According to DFT (LDA), Y2Ni2Cu3 [C2/m] (remark: doubtful: it includes the strain energy of another functional's geometry) has a formation enthalpy of -0.2 eV per atom.
According to optB88-vdW, NiSiO3 [C2/c] (remark: doubtful: it includes the strain energy of another functional's geometry) has a formation enthalpy of -2.0 eV per atom.
At the DFT-HSE06 level, KGaTe2 [I-42d] shows a formation enthalpy of -0.8 eV per atom.
At the DFT (LDA) level, a sheet of Ti2PS2 [R-3m] (1 layer) (remark: doubtful: it includes the strain energy of another functional's geometry) shows a formation enthalpy of -1.3 eV per atom.
At the DFT-HSE06 level, CdAlInO4 [Imma, No. 74] shows a formation enthalpy of -2.0 eV per atom.
According to r²SCAN+rVV10, W6Ni7 [R-3m, No. 166] has a formation enthalpy of 0.0 eV per atom.
According to SCAN+rVV10, SrGeV2O8 [C2/m, No. 12] (remark: doubtful: it includes the strain energy of another functional's geometry) has a formation enthalpy of -2.7 eV per atom.
According to DFT-HSE06, Cd2Zn4S2TeSe3 [Cm, No. 8] has a formation enthalpy of -0.8 eV per atom.
At the PET-OMat-S (machine-learned potential) level, Sr2Ir2Si [C2/c, No. 15] shows a formation enthalpy of -0.6 eV per atom.
According to DFT-r2SCAN, ordered ZnTa1.5Nb0.5N4 [R-3m, No. 166] has a formation enthalpy of -1.0 eV per atom.
At the r²SCAN+rVV10 level, Pt7Cu5 [Pmm2] (remark: doubtful: it includes the strain energy of another functional's geometry) shows a formation enthalpy of -0.1 eV per atom.
At the DFT-PBEsol level, AuSn [Pnma, No. 62] shows a formation enthalpy of -0.2 eV per atom. Experimentally, AuSn (P63/mmc) has a formation enthalpy of -30.5 kJ/mol (at 273 K, by metal solution calorimetry).
According to WC, GaAl2AsSb2 [Cm, No. 8] (remark: doubtful: it includes the strain energy of another functional's geometry) has a formation enthalpy of -0.2 eV per atom.
At the AM05 level, ordered Hf0.25Zr0.75IrNi [Cm, No. 8] (remark: doubtful: it includes the strain energy of another functional's geometry) shows a formation enthalpy of -0.6 eV per atom.
At the DFT-HSE06 level, V7Cr [I4/mmm, No. 139] (remark: doubtful: it includes the strain energy of another functional's geometry) shows a formation enthalpy of 0.1 eV per atom.
According to DFT-HSE06, YLuLa6O2 [Pmma] (remark: doubtful: it includes the strain energy of another functional's geometry) has a formation enthalpy of -1.2 eV per atom.
According to r²SCAN+SOC, Hf4C3N [P4/mmm, No. 123] (remark: doubtful: it includes the strain energy of another functional's geometry) has a formation enthalpy of -1.4 eV per atom.
According to DFT (LDA), K2CdGeSe4 [I-42m, No. 121] (remark: doubtful: it includes the strain energy of another functional's geometry) has a formation enthalpy of -0.8 eV per atom.
At the optB88-vdW level, CaPt2AlSi [P4/nmm] (remark: doubtful: it includes the strain energy of another functional's geometry) shows a formation enthalpy of -1.0 eV per atom.
According to DFT-PBEsol, Fr2RbSb [P6_3/mmc, No. 194] has a formation enthalpy of -0.3 eV per atom.
According to DFT-r2SCAN, Cu3AgHf2P4 [Cm] has a formation enthalpy of -0.6 eV per atom.
According to SOGGA11, ordered FeNi6Al0.5Ga0.5 [I4/mmm, No. 139] (remark: doubtful: it includes the strain energy of another functional's geometry) has a formation enthalpy of -0.1 eV per atom.
At the OFR2 level, Zr6VSb2 [P-62m] shows a formation enthalpy of -0.5 eV per atom.
At the DFT-PBEsol level, Rh5Pt2 [I4/mmm, No. 139] shows a formation enthalpy of 0.0 eV per atom.
At the PET-OMat-S+D3(BJ) (machine-learned potential) level, ScSb3Se4S2 [Pm, No. 6] shows a formation enthalpy of -0.6 eV per atom.
At the PET-MAD-S 1.6 (machine-learned potential) level, CsI4 [P2_1/c, No. 14] shows a formation enthalpy of -1.0 eV per atom.
According to r²SCAN+SOC, chalcopyrite Ga0.5Al0.5As (remark: doubtful: it includes the strain energy of another functional's geometry) has a formation enthalpy of -0.5 eV per atom.
At the PET-MAD-S 1.6 (machine-learned potential) level, SrTiF6 [Fm-3m, No. 225] shows a formation enthalpy of -3.9 eV per atom.
At the DFT-PBEsol level, ordered Hf0.75Zr0.25CoZn [Cm, No. 8] shows a formation enthalpy of -0.4 eV per atom.
According to DFT (LDA), Hf3TiS4Se4 [Pm] (remark: doubtful: it includes the strain energy of another functional's geometry) has a formation enthalpy of -1.5 eV per atom.
According to MS-B86bl, a sheet of Sn2PtS5Se [Cm] (1 layer) (remark: doubtful: it includes the strain energy of another functional's geometry) has a formation enthalpy of -0.4 eV per atom.
At the rVV10 level, a sheet of CoSe2 [P-3m1] (1 layer) shows a formation enthalpy of -0.1 eV per atom.